{"compound": "MoPtS2Te2", "space_group": "No. 156", "method": "LAK", "remark": "doubtful: it includes the strain energy of another functional's geometry", "formation enthalpy [eV per atom]": -0.19}
{"compound": "IrCuNiAl3", "space_group": "P4mm", "method": "PET-OMat-S (machine-learned potential)", "formation enthalpy [eV per atom]": -0.61}
{"compound": "Cs3ZnCl5", "space_group": "I4/mcm", "method": "DFT-PBE", "formation enthalpy [eV per atom]": -1.84}
{"compound": "kalsilite (AlKSiO4)", "space_group": "No. 173", "method": "DFT-PBEsol", "formation enthalpy [eV per atom]": -2.86, "observed": "formation enthalpy -2131.4 kJ/mol (kalsilite, 298.15 K)"}
{"compound": "AlIn2NSb2", "space_group": "No. 156", "method": "PBE+D4", "formation enthalpy [eV per atom]": 0.06}
{"compound": "L12 ScPt3", "space_group": "Pm-3m", "method": "DFT-PBE", "formation enthalpy [eV per atom]": -1.04, "observed": "formation enthalpy -0.98 eV/atom"}
{"compound": "Sn4Co9Tm", "space_group": "No. 140", "method": "DFT-PBE", "formation enthalpy [eV per atom]": -0.02}
{"compound": "Ge5Sn", "space_group": "No. 119", "method": "MACE-MPA-0 (machine-learned potential)", "formation enthalpy [eV per atom]": 0.03}
{"compound": "ordered W0.5Mo0.5N", "space_group": "No. 194", "method": "DFT-PBE", "formation enthalpy [eV per atom]": -0.28}
{"compound": "Dy4CrCd", "space_group": "F-43m", "method": "DFT-PBE", "formation enthalpy [eV per atom]": 0.04}
{"compound": "TaRuSn2O6", "space_group": "No. 25", "method": "MACE-MPA-0 (machine-learned potential)", "formation enthalpy [eV per atom]": -1.71}
{"compound": "ζ′-SnAu5", "method": "PET-MAD-S 1.6 (machine-learned potential)", "formation enthalpy [eV per atom]": 0.00, "observed": "formation enthalpy -34.8 kJ/mol, or -0.0601 eV/atom (ζ′, hcp)"}
{"compound": "AgSbHf2O6", "space_group": "No. 146", "method": "DFT-PBE", "formation enthalpy [eV per atom]": -2.36}
{"compound": "BiSnBaNaO6", "space_group": "No. 216", "method": "DFT-PBEsol", "formation enthalpy [eV per atom]": -1.62}
{"compound": "AlCu2Ni", "space_group": "No. 65", "method": "PET-OMat-S (machine-learned potential)", "formation enthalpy [eV per atom]": -0.17}
{"compound": "MgSrBaTeO6", "space_group": "No. 216", "method": "DFT-PBE", "formation enthalpy [eV per atom]": -2.28}
{"compound": "PbSnSe2", "space_group": "R-3m", "method": "MACE-MPA-0 (machine-learned potential)", "formation enthalpy [eV per atom]": -0.50}
{"compound": "Ni2Pd2GeSi3", "space_group": "No. 6", "method": "DFT-r2SCAN", "remark": "doubtful: it includes the strain energy of another functional's geometry", "formation enthalpy [eV per atom]": -0.43}
{"compound": "Al2MoTi", "space_group": "No. 123", "method": "PET-OMat-S (machine-learned potential)", "formation enthalpy [eV per atom]": -0.22}
{"compound": "Ga2In2AsSb3", "space_group": "No. 160", "method": "PET-OMAD-S (machine-learned potential)", "formation enthalpy [eV per atom]": -0.09}
{"compound": "W2TiCN2", "space_group": "No. 187", "method": "PET-OMat-S (machine-learned potential)", "formation enthalpy [eV per atom]": -0.81}
{"compound": "Co2FeMn", "space_group": "No. 123", "method": "SCAN", "remark": "doubtful: it includes the strain energy of another functional's geometry", "formation enthalpy [eV per atom]": -0.22}
{"compound": "Pb2HfTiO6", "space_group": "P4mm", "method": "revPBE", "remark": "doubtful: it includes the strain energy of another functional's geometry", "formation enthalpy [eV per atom]": -2.27}
{"compound": "RbLiBi2O4", "space_group": "C2", "method": "PBE+D4", "remark": "doubtful: it relaxed to a cell whose proportions differ from the given one's by over 8%", "formation enthalpy [eV per atom]": -1.31}